Calculated properties

Task: estimate the RPBE result for HfTi<sub>2</sub>Ta<sub>2</sub>N<sub>5</sub> (No. 160) (remark: doubtful).
Answer: density of states within about 0.2 eV of the Fermi level 0.369 states/eV per atom

Q: What does LDA give for Hf<sub>3</sub>InN<sub>4</sub> (No. 221)?
A: The density of states within about 0.2 eV of the Fermi level is 0.273 states/eV per atom.

Task: estimate the LDA result for Ta<sub>2</sub>AsP (No. 44).
Answer: density of states within about 0.2 eV of the Fermi level 0.143 states/eV per atom

Q: What does PBEsol give for Zr<sub>3</sub>CN (No. 161) (+1% biaxial strain in the (0001) plane)?
A: The density of states within about 0.2 eV of the Fermi level is 0.751 states/eV per atom, the energy relative to the unstrained cell is 3.416 meV/atom and the mean in-plane stress, positive in tension is 3.862 GPa.

Q: What does r2SCAN give for Ta2ReMoP4 (Pmm2)?
A: The density of states within about 0.2 eV of the Fermi level is 0.484 states/eV per atom.

Task: estimate the PBE result for a sheet of NbMoS4 (+0.75% uniaxial strain in its plane, at right angles to a shortest lattice vector).
Answer: density of states within about 0.2 eV of the Fermi level 0.475 states/eV per atom

Q: What does PBEsol give for GaNbSe4 (P2/m) (+0.8% biaxial strain in the (100) plane)?
A: The density of states within about 0.2 eV of the Fermi level is 0.371 states/eV per atom.

Task: estimate the PBEsol result for Ta<sub>2</sub>ZrMoC<sub>2</sub> (No. 156) (on the lattice of Ta2VMoC2).
Answer: density of states within about 0.2 eV of the Fermi level 0.442 states/eV per atom

Task: estimate the revPBE result for L10 NiPt.
Answer: density of states within about 0.2 eV of the Fermi level 1.492 states/eV per atom, mean Fermi velocity 3.252 10⁵ m/s, spin polarisation near the Fermi level -65.14 % and largest spin moment on one atom 0.789 μB
In experiments on Ni0.5Pt0.5 (alloy, Fm-3m), the ordered moment is 0.28 μB (for Ni, magnetic diffuse neutron scattering).

Q: What does PBEsol give for isoferroplatinum (Pt<sub>3</sub>Fe) (remark: not the ground state)?
A: The density of states within about 0.2 eV of the Fermi level is 1.143 states/eV per atom, the mean Fermi velocity is 2.971 10⁵ m/s, the spin polarisation near the Fermi level is -40.50 %, the shear modulus (Hill average) is 99.31 GPa, the Young's modulus (Hill average) is 264.3 GPa and the elastic constant C11 is 358.3 GPa.

Task: estimate the PBE result for TiIn (No. 123) (+0.75% uniaxial strain along [100]).
Answer: density of states within about 0.2 eV of the Fermi level 0.836 states/eV per atom, mean Fermi velocity 3.587 10⁵ m/s, energy relative to the unstrained cell 0.463 meV/atom and uniaxial stress, positive in tension 1.010 GPa

Task: estimate the PW91 result for Pb2CdSeTe2 (I4mm) (+2% biaxial strain in the (001) plane) (remark: doubtful).
Answer: density of states within about 0.2 eV of the Fermi level 0.050 states/eV per atom

Q: What does r2SCAN give for TiMoN<sub>2</sub> (No. 164) (remark: doubtful)?
A: The density of states within about 0.2 eV of the Fermi level is 0.294 states/eV per atom.

Task: estimate the r2SCAN result for Hf<sub>2</sub>ZrTiSi<sub>4</sub> (No. 6).
Answer: density of states within about 0.2 eV of the Fermi level 0.246 states/eV per atom

Q: What does PBE give for Mo<sub>3</sub>CrN<sub>4</sub> (No. 10) (+1% biaxial strain in the (001) plane) (remark: doubtful)?
A: The density of states within about 0.2 eV of the Fermi level is 0.528 states/eV per atom, the energy relative to the unstrained cell is 3.921 meV/atom and the mean in-plane stress, positive in tension is 6.425 GPa.

Task: estimate the PBEsol result for PtIrSi (No. 216) (on the lattice of PtNiSi).
Answer: density of states within about 0.2 eV of the Fermi level 0.275 states/eV per atom and mean Fermi velocity 10.99 10⁵ m/s

Task: estimate the WC result for B2 NiAl (Pm-3m).
Answer: density of states within about 0.2 eV of the Fermi level 0.412 states/eV per atom and mean Fermi velocity 7.370 10⁵ m/s

Q: What does PBEsol give for PdNiCu<sub>4</sub>Ga<sub>4</sub> (No. 99) (remark: doubtful: the k-mesh, or the interpolation on it, may be too coarse)?
A: The density of states within about 0.2 eV of the Fermi level is 0.397 states/eV per atom.

Task: estimate the r2SCAN result for ZrVS<sub>4</sub> (No. 187) (on the lattice of ZrMoS4) (remark: doubtful).
Answer: density of states within about 0.2 eV of the Fermi level 0.126 states/eV per atom and spin polarisation near the Fermi level 29.63 %

Task: estimate the rev-vdW-DF2 result for CoPSe<sub>3</sub> (No. 148).
Answer: density of states within about 0.2 eV of the Fermi level 0.247 states/eV per atom

Task: estimate the PBE result for MnCoB<sub>2</sub> (No. 31) (+2.4% uniaxial strain along [001], other dimensions held).
Answer: density of states within about 0.2 eV of the Fermi level 0.509 states/eV per atom, spin polarisation near the Fermi level -48.48 %, largest spin moment on one atom 1.861 μB, energy relative to the unstrained cell 6.435 meV/atom and uniaxial stress, positive in tension 10.54 GPa

Q: What does optB88-vdW give for Cu6GaPb (Pmm2) (-3% uniaxial strain along [100])?
A: The density of states within about 0.2 eV of the Fermi level is 0.294 states/eV per atom, the energy relative to the unstrained cell is 4.184 meV/atom and the uniaxial stress, positive in tension is -3.228 GPa.

Task: estimate the PW91 result for TiW<sub>3</sub> (No. 166).
Answer: density of states within about 0.2 eV of the Fermi level 0.861 states/eV per atom and mean Fermi velocity 4.815 10⁵ m/s

Task: estimate the optB88-vdW result for dhcp aluminium.
Answer: density of states within about 0.2 eV of the Fermi level 0.415 states/eV per atom and mean Fermi velocity 13.08 10⁵ m/s